Calculated properties

At the PBE level, zinc-blende InSb [F-43m] shows a V/N of 36.5 Å^3/atom. When it is measured, the volume is 34.12 Å³/atom (diffraction).
At the PBE level, the (100) face of B3N2As [Imm2] (thickness t = 5.7 Å) shows a calculated band gap of 2.60 eV.
According to PBE, a (10-10) surface slab of TiS (about 8 Å thick, with tellurium in place of the outermost sulfur) has an average distance from each atom to its closest neighbor of 2.461 Å, a thickness t measured between outermost atomic centres of 8.668 Å and a nearest-neighbour separation between a substitutional atom and the host film of 2.836 Å.
At the PW91 level, the (110) face of chalcopyrite CdGeAs2 (thickness t = 4.3 Å) shows an electron affinity χ of 4.27 eV.
According to PBEsol, the (11-20) face of MgSiN2 [R3m] (thickness t = 6.2 Å) has an ionization potential (IP) of 4.97 eV.
According to PBEsol, the (11-20) surface of Al2PAs [R3m] (3.9 Å film) has an electron affinity χ of 3.80 eV.
At the PBEsol level, the neutral point defect Cu_As in CuZrSiAs [P4/nmm] (32-atom simulation cell) shows an average DOS within approximately ±0.4 eV of the Fermi level of 0.239 states/eV per atom.
According to revPBE, Na2Zn2AsSb [P4mm] (remark: doubtful) has an average DOS within approximately ±0.4 eV of the Fermi level of 0.037 states/eV per atom.
At the HSEsol level, B2NP [R3m] shows a calculated band gap of 1.07 eV.
At the r²SCAN level, the (010) face of Mo2W [C2/m] (thickness t = 8.9 Å) shows a calculated band gap of 0.00 eV.
According to LDA, GaLiO2 [P41212] (remark: doubtful) has a mh* (harmonic average over directions) of 4.456 m₀.
At the rev-vdW-DF2 level, Hf3TiC2N2 [R3m] shows an average DOS within approximately ±0.4 eV of the Fermi level of 0.259 states/eV per atom.
At the PBE level, Nb2WO8 [Cmmm] shows a theoretical density of 6.205 g/cm3, an average distance from each atom to its closest neighbor of 1.919 Å, a unit-cell parameter a of 6.697 Å, a unit-cell edge length b of 10.37 Å, a c-axis length of 3.836 Å and a mean W–neighbor distance (6 nearest neighbors) of 1.924 Å.
According to HSE06, WTeMo2O12 [Cm] has a calculated band gap of 2.06 eV.
According to r²SCAN, the (11-20) surface of YAlN2 [R3m] (6.8 Å film) has an ionization potential (IP) of 3.62 eV.
At the PBE level, a (110) surface slab of WGeSi (about 9 Å thick, with tin in place of the outermost germanium) shows a workfunction of 4.40 eV.